{"compound": "InGa2AlO6", "space_group": "R3", "system": "-3% strain applied along the [0001] axis", "method": "MACE-MPA-0 (machine-learned potential)", "strain-induced change in total energy [meV/atom]": 7.106, "uniaxial stress (tension positive) [GPa]": -7.285}
{"compound": "CaNi5", "space_group": "P6/mmm", "method": "GGA-PBEsol", "electronic density of states near the Fermi level (within about 0.2 eV) [states/eV per atom]": 1.205, "spin polarisation near the Fermi level [%]": -44.54, "maximum spin magnetic moment on a single atom [μB]": 0.475}
{"compound": "ordered Si0.5Ge2.5N4", "space_group": "Pm", "method": "HSE06@PBE", "calculated minimum vertical band gap [eV]": 3.841}
{"compound": "monoclinic Li2MnO3", "system": "at p = 9 GPa", "method": "LDA", "magnetic moment per atom [Bohr magnetons per atom]": 0.00}
{"compound": "AgInTe2", "space_group": "R-3m", "method": "GGA-PBEsol", "isotropic aggregate V_P [km s⁻¹]": 3.507, "transverse wave speed c_T in a polycrystalline solid [km s⁻¹]": 1.760, "θ_D from elastic constants [K]": 198.2, "observed": "AgInTe2 (I-42d): longitudinal speed of sound 3.12 km/s (at room temperature, by ultrasonic pulse-echo, on a polycrystal), transverse speed of sound 1.5 km/s (at room temperature, by ultrasonic pulse-echo, on a polycrystal), Debye temperature 155.9 K (extrapolated to 0 K)"}
{"compound": "SnGe2Si3N8", "space_group": "Pm", "system": "+2.4% biaxial strain in the (010) plane, other dimensions held", "method": "optB88-vdW", "calculated bandgap [eV]": 1.86}
{"compound": "YH2Cl", "space_group": "P6/mmm", "method": "r²SCAN", "remark": "doubtful", "hole effective mass (harmonic mean over directions) [mₑ]": 0.126}
{"compound": "Si2C3", "space_group": "I-4m2", "system": "under uniaxial strain of +2.4% in the [001] direction, other dimensions fixed", "method": "r²SCAN", "hole effective mass (harmonic mean over directions) [mₑ]": 0.520, "strain-induced change in total energy [meV/atom]": 8.439, "uniaxial stress (tension positive) [GPa]": 12.02}
{"compound": "B4N3P", "space_group": "P3m1", "method": "LDA", "electronic density of states near the Fermi level (within about 0.2 eV) [states/eV per atom]": 0.077}
{"compound": "LaNi2", "space_group": "P6/mmm", "method": "CHGNet 0.3.0 (machine-learned potential)", "remark": "without LO-TO splitting", "ω_max(Γ) [1/cm]": 194}
{"compound": "SnSeTe", "space_group": "P6_3mc", "system": "in the MoSeTe lattice", "method": "rev-vdW-DF2", "remark": "doubtful", "electronic density of states near the Fermi level (within about 0.2 eV) [states/eV per atom]": 0.688}
{"compound": "TiO", "space_group": "P63/mmc", "method": "WC", "average volume per atom [Å³ per atom]": 9.5, "observed": "TiO (Fm-3m): volume 9.89 Å³/atom (diffraction)"}
{"compound": "B1 MgS", "system": "-1% strain applied along the [001] axis", "method": "GGA-PBEsol", "mass per unit volume [g/cm3]": 2.712, "average nearest-neighbor distance [angstrom]": 2.563, "minimum first-shell coordination distance d_min of S [angstrom]": 2.563, "largest S–ligand distance in the first coordination shell [angstrom]": 2.595, "mean lateral strain ε_lat [%]": 0.217, "observed": "unstrained MgS (Fm-3m): density 2.68 g/cm³ (pycnometry)"}
{"compound": "FeCoPt", "space_group": "C2/m", "system": "biaxially strained by +2% in the (100) plane", "method": "GGA-PBEsol", "remark": "doubtful", "strain-induced change in total energy [meV/atom]": 11.63}
{"compound": "rock-salt CaS", "space_group": "Fm-3m", "method": "GGA-PBE", "electron effective mass [mₑ]": 0.43}
{"compound": "PdCoO2 delafossite", "method": "GGA-PBE", "remark": "doubtful", "electronic density of states near the Fermi level (within about 0.2 eV) [states/eV per atom]": 0.162}
{"compound": "WO3", "space_group": "P-421m", "system": "-1.2% biaxial strain in the (001) plane", "method": "GGA-PBE", "remark": "doubtful", "electron effective mass [mₑ]": 0.31, "observed": "unstrained WO3 (P21/c): electron mass 0.9 m_e (298 K, approximate value)"}
{"compound": "MnSnSe3", "space_group": "R3", "method": "MACE-MPA-0 (machine-learned potential)", "average volume per atom [Å³ per atom]": 24.9}
{"compound": "CsLi2Sb", "space_group": "Fm-3m", "method": "SCAN", "average volume per atom [Å³ per atom]": 28.3}
{"compound": "Ir2Se3Te", "space_group": "P3m1", "method": "LDA", "electronic density of states near the Fermi level (within about 0.2 eV) [states/eV per atom]": 0.710}
{"compound": "Au3CdPb", "space_group": "P3m1", "system": "-1% uniaxial strain along [11-20]", "method": "GGA-PBEsol", "mean lateral strain ε_lat [%]": 0.491}
{"compound": "BaPb3", "space_group": "R-3m", "system": "-1% uniaxial strain along [0001]", "method": "LDA", "mean lateral strain ε_lat [%]": 0.283}
{"compound": "MgAl", "space_group": "R-3m", "method": "PET-OMat-S (machine-learned potential)", "average volume per atom [Å³ per atom]": 19.4}
{"compound": "Ag2NiSn", "space_group": "Pm", "method": "GGA-PBE", "electronic density of states near the Fermi level (within about 0.2 eV) [states/eV per atom]": 0.406}